DFT (r2SCAN) predicts that antifluorite Rb2Se [Fm-3m] has an atomic volume of 43.5 Å³ per atom. In experiments on it, the volume is 42.97 Å³/atom (diffraction).

DFT (r2SCAN) predicts that Zr2CN [C2/m, #12] has an atomic volume of 12.6 Å³ per atom.

vdW-DF2 gives HfZrO4 [Pc] an atomic volume of 12.5 Å³ per atom.

DFT (PBE) predicts that Pb2Au3Sb3O8 [R32] has an atomic volume of 16.0 Å³ per atom.

DFT (PBEsol) predicts that rock-salt SnS [Fm-3m] has an atomic volume of 23.7 Å³ per atom. Measurements on it find a volume of 24.39 Å³/atom (diffraction).

DFT (PBEsol) gives the thallium gallium aluminum nitride TlGa3AlN5 [R3m, #160] an atomic volume of 12.2 Å³ per atom.

DFT (PBEsol) gives the zirconium hafnium oxide Zr3HfO8 [Pmmm, #47] an atomic volume of 10.8 Å³ per atom.

DFT (PBEsol) gives the ruthenium cobalt silicide RuCoSi4 [R-3m, #166] (pressure: 20 GPa) an atomic volume of 12.5 Å³ per atom.

DFT (r2SCAN) predicts that the barium calcium tungsten oxide Ba2CaWO6 [I4/m, #87] ((110)-plane biaxial strain: -3%) has an atomic volume of 14.3 Å³ per atom. In experiments on unstrained Ba2CaWO6 (I4/m), the volume is 14.81 Å³/atom (diffraction).

DFT (PBE) predicts that MnCuCd2 [P4/mmm] has an atomic volume of 17.2 Å³ per atom.

DFT (r2SCAN) predicts that the strontium lead hafnium oxide SrPbHf2O6 [P4/mmm, #123] has an atomic volume of 13.9 Å³ per atom.

DFT (PBE) predicts that intermetallic Ag2Cu3NiSn2 [R3m, #160] (pressure: 3 GPa) has an atomic volume of 15.7 Å³ per atom.

DFT-LDA predicts that Cu3NbO4 [P-43m] has an atomic volume of 15.8 Å³ per atom.

DFT (PBEsol) predicts that intermetallic Fe2Co3PtNi2 [Pmmm, #47] ((001)-plane biaxial strain: -2%) has an atomic volume of 11.1 Å³ per atom.

DFT (PBE) predicts that Cd2AsF [R3m] (at 2 GPa) has an atomic volume of 19.6 Å³ per atom.

rev-vdW-DF2 gives cinnabar-type HgSe [P3221, #154] an atomic volume of 26.8 Å³ per atom. When HgSe (F-43m) is measured, the volume is 28.15 Å³/atom (diffraction).

SevenNet-l3i5 (machine-learned potential) predicts that the titanium niobium germanide TiNbGe2 [R-3m, #166] has an atomic volume of 17.7 Å³ per atom.

DFT-LDA gives Cu2InGaO4 [P2/m] (-1% uniaxial strain along [100]) an atomic volume of 11.9 Å³ per atom.

DFT (PBE) gives TaWMoP3 [P3m1] an atomic volume of 15.0 Å³ per atom.

PET-OMat-S (machine-learned potential) predicts that intermetallic FeCoPtNi5 [P4/mmm, #123] has an atomic volume of 11.6 Å³ per atom.

DFT (PBEsol) gives ZrNbTi2Ge2Si6 [C2] an atomic volume of 14.9 Å³ per atom.

PET-OMat-S+D3(BJ) (machine-learned potential) gives the strontium zinc tungsten oxide Sr2ZnWO6 [Fm-3m, #225] an atomic volume of 12.9 Å³ per atom. When Sr2ZnWO6 (Fm-3m) is measured, the volume is 12.59 Å³/atom (diffraction).

rev-vdW-DF2 predicts that the molybdenum phosphide MoP [P63/mmc, #194] ((0001)-plane biaxial strain: +2%) has an atomic volume of 14.8 Å³ per atom. In experiments on unstrained MoP (P-6m2), the volume is 14.35 Å³/atom (diffraction).

DFT (PBE) predicts that the indium gallium nitride InGaN2 [P-4m2, #115] has an atomic volume of 14.0 Å³ per atom.